Calculated properties

We ran HSE06 on Ti2MoPt (Fm-3m) and found that its volume is 15.2 Å³ per atom.
We ran PET-OMat-S (machine-learned potential) on Ga2AlBP4 (R3m) (-0.75% biaxial strain in the (11-20) plane) and found that its volume is 18.3 Å³ per atom.
When monoclinic AsMoP (C2/m, no. 12) is calculated with revTPSS, the density of states within about 0.2 eV of the Fermi level is 0.375 states/eV per atom.
We ran vdW-DF-C09 on cubic ClScSe (F-43m, no. 216) and found that its lowest optical phonon at the zone centre (negative if imaginary) is 146.2 cm⁻¹.
When trigonal Cl6NaRbTe (P312, no. 149) (with the lattice vectors of RbNaTeBr6) is calculated with DD-RSH-CAM, the computed smallest direct gap is 5.700 eV.
We ran HSE06 on orthorhombic AlBiGaP (Pmm2, no. 25) (remark: doubtful: it includes the strain energy of another functional's geometry) and found that its energy of formation is -0.21 eV per atom.
We ran PBEsol on orthorhombic Al6Ga3Hf2Zr (Fmmm, no. 69) (under 6 GPa) and found that its volume is 16.2 Å³ per atom.
When monoclinic K2O3Te (Cc, no. 9) is calculated with PBEsol, the volume is 19.5 Å³ per atom. As measured, K2O3Te (P-3) has a volume of 20.11 Å³/atom (diffraction).
We ran MACE-MPA-0 (machine-learned potential) on trigonal CdHg3Se4Sn4 (P3m1, no. 156) (remark: doubtful: it relaxed to a cell whose proportions differ from the given one's by over 8%) and found that its volume is 30.0 Å³ per atom.
We ran PET-OMat-S (machine-learned potential) on monoclinic AgAuLa4Rh4 (C2/m, no. 12) and found that its energy of formation is -0.66 eV per atom.
We ran MACE-MPA-0 (machine-learned potential) on trigonal AlB3P2Sb2 (P3m1, no. 156) (remark: doubtful: it relaxed to a cell whose proportions differ from the given one's by over 8%; without LO-TO splitting) and found that its top optical phonon is 570 cm⁻¹.
When ZnHgSe2 (Cm) (-1% uniaxial strain along [001]) is calculated with MACE-MPA-0 (machine-learned potential), the energy relative to the unstrained cell is 0.401 meV/atom and the uniaxial stress, positive in tension is -0.468 GPa.
We ran HSE06 on GaAl4N5 (Immm) (+3% uniaxial strain along [010], other dimensions held) and found that its computed smallest direct gap is 4.821 eV.
We ran PBEsol on orthorhombic Al3AsPSb (C2221, no. 20) (under 1.5 GPa) and found that its lowest optical phonon at the zone centre (negative if imaginary) is 68.44 cm⁻¹, its mean lattice thermal conductivity at 300 K is 24.43 W/(m K) and its mean lattice thermal conductivity at 300 K with a single isotope of each element is 24.71 W/(m K).
We ran r2SCAN on orthorhombic Mg4STe3 (Pmm2, no. 25) and found that its volume is 30.6 Å³ per atom.
We ran r2SCAN+D4 on In2Ga2AlAs5 (I-4m2) (remark: doubtful: it includes the strain energy of another functional's geometry) and found that its energy of formation is -0.43 eV per atom.